Computed values

Task: estimate the r2SCAN+rVV10 result for Zr2BCl2 (space group R-3m).
Answer: electrons per atom (filled shells, Zr 4d) 2.7, band centre from the Fermi level (filled shells, Zr 4d) -2.94 eV, electrons per atom (filled shells, B 2p) 2.6, band centre from the Fermi level (filled shells, B 2p) -2.06 eV, electrons per atom (filled shells, Cl 3p) 5.3 and band centre from the Fermi level (filled shells, Cl 3p) -5.47 eV

Task: estimate the r²SCAN result for Zn3Ga4Al (space group R-3m).
Answer: mean Bader charge (Zn) 0.03 e, mean Bader charge (Ga) -0.24 e and mean Bader charge (Al) 0.85 e

Task: estimate the r2SCAN shifted to the HSE06 gap result for PbAc2MgO6 (space group P2_1/c).
Answer: refractive index at long wavelengths 2.07, electronic permittivity 4.29, refractive index at 589 nm 2.12, birefringence at long wavelengths 0.023, birefringence at 589 nm 0.025 and Abbe number 26

Task: estimate the r²SCAN result for Mg6RhIr2 (space group P-3m1).
Answer: volume 16.3 Å³/atom

Task: estimate the r2SCAN+rVV10 shifted to the HSE06 gap result for C18H14Br4N2O6 (space group P-1).
Answer: refractive index at 589 nm (at 50° from c) 1.63, refractive index at 589 nm (at 6° from b) 2.00 and refractive index at 589 nm (at 45° from a) 2.08

Q: What does HSE give for BaCuSi2P3 (space group P2_1/m)?
A: The calculated band gap is 1.12 eV.

Task: estimate the r2SCAN+rVV10 result for RbAg3Br4 (space group I-42m).
Answer: electron mass (in the ab plane) 0.22 m_e and electron mass (along c) 0.43 m_e

Task: estimate the r²SCAN result for Ru5AlGe4 (space group P4/mmm).
Answer: elastic constant (C11) 436 GPa, elastic constant (C12) 133 GPa, elastic constant (C13) 131 GPa, elastic constant (C33) 435 GPa, elastic constant (C44) 28.6 GPa and elastic constant (C66) 56.5 GPa

Task: estimate the r²SCAN result for Ca3Ni4Cu2 (space group C2/m).
Answer: colour CIELAB (L*) 79, colour CIELAB (a*) 1, colour CIELAB (b*) 3 and colour CIELAB (C*) 3

Q: What does r²SCAN give for Zn2ScO2(PO4) (space group C2/c)?
A: The r2SCAN gap without the coupling is 3.62 eV.

Task: estimate the r2SCAN+rVV10 result for BaRhIrSb2 (space group I-4m2).
Answer: states at the Fermi level per eV per atom of its element (Ba 5d) 0.70, states at the Fermi level per eV per atom of its element (Rh 4d) 0.41, states at the Fermi level per eV per atom of its element (Ir 5d) 0.43, states at the Fermi level per eV per atom of its element (Sb 5s) 0.040 and states at the Fermi level per eV per atom of its element (Sb 5p) 0.34

Q: What does r²SCAN give for La2CuAg2 (space group Amm2)?
A: The electrons per atom (filled shells, La 5d) is 2.3, the band centre from the Fermi level (filled shells, La 5d) is -1.91 eV, the electrons per atom (filled shells, La 4f) is 0.1, the band centre from the Fermi level (filled shells, La 4f) is -1.77 eV, the electrons per atom (filled shells, Cu 3d) is 9.7 and the band centre from the Fermi level (filled shells, Cu 3d) is -3.08 eV.

Q: What does r²SCAN give for Fe-57 Mossbauer data on FeAsSe (space group P2_1/c)?
A: The isomer shift against α-iron (Fe) is 0.28 mm/s, the quadrupole splitting (Fe) is -0.93 mm/s, the field gradient Vzz (Fe) is -5.51 ×10²¹ V/m² and the field gradient's asymmetry (Fe) is 0.28.

Q: What does r²SCAN give for La3Cu3Ga8 (space group Immm)?
A: The interband ε2 (3 eV) is 16 and the interband ε2 (5 eV) is 8.4.

Task: estimate the HSE result for barium indium oxide (space group C2/m).
Answer: calculated band gap 3.17 eV
Experimentally, Ba2In2O5 (Ima2) has an optical gap of 2.94 eV (at an unstated temperature, by diffuse reflectance spectroscopy, on a polycrystal).

Task: estimate the r²SCAN result for MgRuRhSb (space group F-43m).
Answer: calculated band gap 0.00 eV

Task: estimate the r2SCAN shifted to the HSE06 gap result for Na2Ca2OsO6 (space group C2/m).
Answer: refractive index at 589 nm (along b) 1.23, refractive index at 589 nm (at 16° from a) 1.86 and refractive index at 589 nm (at 34° from c) 2.06

Q: What does r2SCAN+U give for Na2Mn2Fe(PO4)3 (space group C2)?
A: The energy above hull is 4 meV/atom and the density is 3.67 g/cm³.

Task: estimate the r²SCAN result for La2CoPdN (space group P4/mmm).
Answer: log moment slope with log volume 1.42 and hydrostatic bulk modulus 100 GPa

Task: estimate the r²SCAN result for SrMg2Sn4 (space group C2/c).
Answer: elastic constant (C11) 63.4 GPa, elastic constant (C12) 30.7 GPa, elastic constant (C13) 37.0 GPa, elastic constant (C22) 66.5 GPa, elastic constant (C23) 27.0 GPa and elastic constant (C33) 58.2 GPa

Q: What does r²SCAN give for CaYIr2Al (space group Imm2)?
A: The field gradient Vzz (Al) is 4.99 ×10²¹ V/m², the field gradient's asymmetry (Al) is 0.46, the quadrupole coupling size (Al) is 17.7 MHz and the highest NQR line (Al) is 5.10 MHz.

Q: What does r²SCAN give for Pd3Pt2Zn2 (space group C2/m)?
A: The states at Fermi level with spin-orbit coupling is 0.54 per eV per atom.

Q: What does r2SCAN+rVV10 give for C3H10N2O3 (space group P2_1/c)?
A: The mean Bader charge (C) is 0.96 e, the mean Bader charge (H) is 0.35 e, the mean Bader charge (O) is -1.30 e and the mean Bader charge (N) is -1.24 e.

Task: estimate the r2SCAN + spin-orbit coupling result for C15H21N2P (space group P-1).
Answer: valence spin splitting 0.00 meV, valence spin splitting coefficient α 0.00 eV Å, conduction spin splitting 0.00 meV and conduction spin splitting coefficient α 0.00 eV Å